Simulation summary

DFT (r2SCAN) gives Sr2HfZrO6 (space group P21/c) (+0.8% biaxial strain in the (001) plane) (remark: doubtful) a hole mass (harmonic mean over directions) of 7.095 m_e.
PW91 predicts that Ti2W2AlC3 (space group P3m1) (+1.5% biaxial strain in the (0001) plane) has a density of states within about 0.4 eV of the Fermi level of 0.304 states/eV per atom.
WC predicts that rock salt CdTe (space group Fm-3m) has a volume of 26.8 Å³/atom. Experiment gives CdTe (F-43m) a volume of 34.01 Å³/atom (diffraction).
DFT-PBE gives ramsdellite MnO2 (space group Pnma) (-3% biaxial strain in the (001) plane) a hole mass (harmonic mean over directions) of 1.762 m_e, a largest spin moment on one atom of 2.556 μB, an energy relative to the unstrained cell of 16.20 meV/atom and a mean in-plane stress, positive in tension of -7.908 GPa. Experimentally, unstrained MnO2 (P42/mnm) has an ordered moment of 2.34 μB (for Mn).
RPBE gives MnAg (space group Pm-3m) (on the lattice of CdAg) a net moment of 2.17 μB/atom.
WC gives CdMnO2 (space group C2/m) (remark: doubtful: it includes the strain energy of another functional's geometry) an energy of formation of -1.13 eV/atom.
DFT (r2SCAN) predicts that ScAg2 (space group I4/mmm) (on the lattice of ScCu2) has a density of states within about 0.2 eV of the Fermi level of 0.299 states/eV per atom and a mean Fermi velocity of 6.052 10⁵ m/s.
DFT-PBEsol predicts that CdGa2GeN4 (space group I-4) has a volume of 12.2 Å³/atom.
GW (G0W0@PBEsol) predicts that GeSiN2O (space group P21) has a theoretical band gap of 5.71 eV.
vdW-DF-cx gives GaS (space group P63/mmc) a theoretical band gap of 0.00 eV. In experiments on GaS (β), the band gap is 2.5 eV (indirect).
PBE+D3(BJ) predicts that BiPSeTe2 (space group R3m) has a volume of 27.1 Å³/atom.
PW91 predicts that Cr3P (space group I-42m) (-3% biaxial strain in the (110) plane, other dimensions held) has a density of states within about 0.4 eV of the Fermi level of 0.938 states/eV per atom.
DFT-PBE predicts that a sheet of PtPdSe2S2 (+0.8% biaxial strain in its plane) (remark: doubtful: the cell may not be fully relaxed) has a theoretical smallest direct gap of 1.371 eV.
rev-vdW-DF2 predicts that GeSc2S2Te2 (space group R3m) has a density of 4.347 g/cm³, a mean distance to the nearest neighbour of 2.623 Å, a lattice constant a of 3.715 Å, a lattice constant c of 46.21 Å and a mean distance from the Sc site to its first shell of neighbours of 2.980 Å.
PET-OMat-S (machine-learned potential) gives Fe5Co3Mn2 (space group P4/mmm) a shear modulus (Hill average) of 85.39 GPa, a Young's modulus (Hill average) of 223.3 GPa, an elastic constant C11 of 265.6 GPa, an elastic constant C12 of 166.0 GPa, an elastic constant C13 of 154.4 GPa and an elastic constant C33 of 261.8 GPa.
DFT-PBE gives InGa2P3 (space group Cm) an energy of formation of -0.32 eV/atom.
DFT (LDA) gives TlInGeCl3I3 (space group R3m) a volume of 30.1 Å³/atom.
DFT (LDA) gives CuGaS2 (space group P3m1) (-2% biaxial strain in the (10-10) plane) (remark: doubtful: the average over energy may be far from the value at the Fermi level itself, and can even change the other way) a density of states within about 0.2 eV of the Fermi level of 0.152 states/eV per atom.
PET-OMAD-S (machine-learned potential) gives MgCdHgTe3 (space group P3m1) a volume of 34.1 Å³/atom.
PBE0 gives CaTiO3 (space group Pm-3m) (on the lattice of SrTiO3) a theoretical band gap of 4.04 eV. In experiments on unstrained CaTiO3 (Pnma), the band gap is 3.5 eV (approximate value).
PET-OMat-S (machine-learned potential) predicts that Sb (space group Im-3m) has an energy relative to the Pm-3m structure of 203.6 meV/atom.
PBE+D3(BJ) gives InGaAl2P4 (space group P3m1) a volume of 21.5 Å³/atom.
DFT-PBEsol predicts that B-Ta2O5 (space group C2/c) has a hole mass (harmonic mean over directions) of 3.914 m_e.
DFT-PBEsol gives L12 Pd3Fe (space group Pm-3m) a density of states within about 0.2 eV of the Fermi level of 0.945 states/eV per atom, a mean Fermi velocity of 2.936 10⁵ m/s, a spin polarisation near the Fermi level of -47.71 %, a shear modulus (Hill average) of 78.07 GPa, a Young's modulus (Hill average) of 207.2 GPa and an elastic constant C11 of 263.4 GPa. When it is measured, the C11 is 206 GPa (L12 ordered (Cu3Au type), 80 K).
DFT-PBE gives PbSnO3 (space group R3m) a volume of 14.4 Å³/atom. Experiment gives PbSnO3 (Fd-3m) a volume of 15.39 Å³/atom (diffraction).
revPBE gives CdTiN2 (space group R-3m) (+1.6% biaxial strain in the (0001) plane) a theoretical smallest direct gap of 1.115 eV.
PET-OMat-S (machine-learned potential) predicts that Ge5S2Se3 (space group R-3m) has a bulk modulus of 56 GPa.
DFT (LDA) gives PbBr2 (space group R-3m) a volume of 32.6 Å³/atom. Experiment gives PbBr2 (Pnma) a volume of 30.34 Å³/atom (diffraction).
GW (G0W0@PBE) gives cubic GaAs (+4.5% uniaxial strain along [110]) (remark: doubtful: the gap is so narrow that the bands may be crossed or inverted) a theoretical band gap of 0.02 eV. Experiment gives unstrained GaAs (zincblende, F-43m) a band gap of 1.42 eV (297 K, earlier measurement quoted from literature).
DFT-PBE predicts that Sr2Ta2Ir4Ga (space group C2/m) has an energy of formation of -0.47 eV/atom.
DFT-PBE gives LaYLu2O6 (space group P-3m1) an energy of formation of -3.48 eV/atom.
DFT-PBEsol gives Ti5Te4 (space group I4/m) a density of states within about 0.2 eV of the Fermi level of 0.775 states/eV per atom.